Computed values

* FeNi (P3m1), lattice parameters set to RuNi values: DFT-PBEsol electronic density of states near the Fermi level (within about 0.2 eV) 1.191 states/eV per atom, spin polarization P close to the Fermi level -70.78 %, largest local spin magnetic moment μ_spin 2.714 μ_B [experiment: unstrained FeNi (alloy, Fm-3m): ordered moment = 2.6 μB (for Fe, neutron diffuse scattering)]
* Na2Cd3Te4 (P-43m), under 1.5 GPa pressure: PBE+D3(BJ) computed band-gap energy 1.21 eV